Computed values

At the PBE, from the optical spectrum level, Re2MoTi [Fm-3m, No. 225] (wavelength: 633, thickness: 10) shows a plasma energy of the free electrons of 4.02 eV.
At the a learned potential, at 300 K with vibrations, on a structure that the potential relaxed and DFT didn't level, Cu2BaSe2 [Pnma, No. 62] shows a volume at 300 K with vibrations by a learned potential of 21.70 Å³ per atom. Experiment gives it a volume of 21.78 Å³/atom (diffraction).
According to r2SCAN, NaLi4ReO6 [C2] has a hole mass in the heaviest direction of 7.33 mₑ, a holes' distance to the next band at their edge of 0.14 eV, an electrons' least distance to the next band, among the states near their edge of 0.20 eV, a holes' least distance to the next band, among the states near their edge of 0.01 eV, a distance from the electrons' edge to the other spin's of 0.00 eV and a distance from the holes' edge to the other spin's of 0.00 eV.
At the r2SCAN level, ZrPbLi2F8 [I-4, No. 82] shows a formation energy of -3.40 eV per atom.
According to r2SCAN, In2Se2S [I4_1md, No. 109] has a formation energy of -0.66 eV per atom.
According to HSE06, Cs2YInH6 [Fm-3m] has a computed band gap of 2.02 eV.
At the PBEsol level, ThBN [Cmcm, No. 63] shows a logarithmic mean energy of the phonons that couple of 34.0 meV and a product of λ and the phonons' mean square energy of 711 meV².
At the r2SCAN+rVV10 level, NaAl(CN2)2 [C2/m] shows a static dielectric constant of 7.2.
At the r2SCAN level, Ga4Cu3AsSe6 [R3, No. 146] shows a computed band gap of 0.61 eV.
At the r2SCAN level, Ba(BH4)Br [R3m] shows a volume of 15.9 Å³ per atom.
At the r2SCAN+rVV10 level, AlReSi [C2, No. 5] shows a mean electron effective mass of 0.52 electron masses.
According to phonons alone in r2SCAN, at 300 K, ZnPtPdLi [F-43m, No. 216] has a mean free path of electrons at 300 K in r2SCAN of 39.7 nm.
According to r2SCAN, SrBi2O6Te [Cmc2_1, No. 36] has a hydrostatic piezoelectric coefficient of 1.7 pC/N, a least principal strain coefficient in a field along the polar axis of -4.5 pC/N, a largest piezoelectric shear coefficient of 17.3 pC/N and a largest coupling of a shear thickness vibration of 3.8 %.
At the r2SCAN level, CsW2O6 [Fd-3m] shows a volume of 15.3 Å³ per atom.
According to r2SCAN, Tl3Se4 [Fd-3m, No. 227] has a formation energy of -0.19 eV per atom.
At the r2SCAN level, SrB2C6 [P6/mmm] shows a formation energy of -0.23 eV per atom.
At the HSE06 level, Ca3AsN [Pnma] shows a computed band gap of 1.70 eV.
At the r2SCAN level, VBe2N3 [Pna2_1, No. 33] shows a net magnetic moment of 0.00 μB per atom.
According to r2SCAN+rVV10, Sc4Ag3NaS8 [P-3m1, No. 164] has a lowest optical vibration at Γ of 33 cm⁻¹ and a highest vibration at Γ, with the longitudinal shift of 387 cm⁻¹.
At the r2SCAN level, Pt2LaSi2 [P4/nmm, No. 129] shows a formation energy of -1.19 eV per atom.
According to phonons alone in r2SCAN, at 300 K, ThPt [Cmcm] has a mean free path of electrons at 300 K of 9.3 nm.
According to r2SCAN, CaBa2F6 [P-3m1, No. 164] has a static dielectric constant of 12.6.
At the PBE level, Rb2Th2O5 [C2/m] shows an electronic permittivity of 3.39, a lowest optical vibration at Γ of 37 cm⁻¹, a highest vibration at Γ, with the longitudinal shift of 627 cm⁻¹ and a total width of the hyperbolic ranges of 241 cm⁻¹.
According to r2SCAN+rVV10, CaPb2Br6 [P-62m] has a net magnetic moment of 0.00 μB per atom.